In4SnSe7 (P-3m1)
functional: r2SCAN
calculated electronic band gap: 0.00 eV

InAgPdCo (Pmmm)
functional: MACE-MPA-0 (machine-learned potential)
lowest zone-center optical phonon frequency (negative if imaginary): 73.52 1/cm

Zr2ScKO6 (Imm2)
functional: r2SCAN
me*: 1.54 mₑ

Pd3Ti2 (C2/m)
functional: SOGGA
E_f: -0.59 eV per atom

Ca2ZrSnN4 (P2/m), at 4 GPa
functional: HSE12s
remark: without LO-TO splitting
highest optical phonon frequency at Γ: 667 1/cm

Co3Ge (Pm-3m)
functional: HSE12s
volume: 12.8 Å^3/atom

Rh2FeTa3 (P4/mmm)
functional: LAK
remark: doubtful: it includes the strain energy of another functional's geometry
E_f: -0.15 eV per atom

Al3CuTiPt (Pmm2)
functional: r2SCAN
electrical resistivity at 300 K: 25.9 micro-ohm cm

CuAuAl4 (I422)
functional: HSE06
remark: without LO-TO splitting
highest optical phonon frequency at Γ: 295 1/cm

AlB2-type MgB2, strained +4.5% in shear between [1-100] and [11-20]
functional: r2SCAN+rVV10
calculated electronic band gap: 0.00 eV
experimental value: unstrained MgB2 (P6/mmm): band gap 0 eV (a metal, no gap)

B4P2AsSb (P3m1)
functional: PBEsol+D3
calculated electronic band gap: 0.00 eV

Ga3InPSb3 (P3m1), +1% axial strain in the [0001] direction
functional: HSE12+SOC
calculated minimum direct band gap: 0.261 eV
E_strained − E_unstrained: 1.047 meV atom⁻¹
uniaxial tensile stress (negative in compression): 1.187 GPa

AlGa3SeTe5 (Cm)
functional: r2SCAN
a-axis lattice constant: 13.82 angstrom
b-axis lattice constant: 4.169 angstrom
lattice constant c: 12.13 angstrom
mass per unit volume: 5.037 g/cc
avg. NN distance rNN: 2.536 angstrom
β (conventional cell): 116.0 °

YZr2Al (P4/mmm)
functional: HSE12
elastic constant C33: 113.3 GPa
elastic constant C44: 48.75 GPa
Poisson's ratio (Voigt–Reuss–Hill average): 0.260
longitudinal wave velocity of the polycrystalline aggregate: 5.079 km/s
speed of sound (shear waves, polycrystal): 2.891 km/s
elastic-constant Debye temperature TD: 338.2 K

spinel Zr3N4
functional: PBEsol
volume: 13.4 Å^3/atom
experimental value: Zr3N4 (I-43d): volume 10.94 Å³/atom (diffraction)

InHf3B (Pm-3m)
functional: r2SCAN
volume: 19.3 Å^3/atom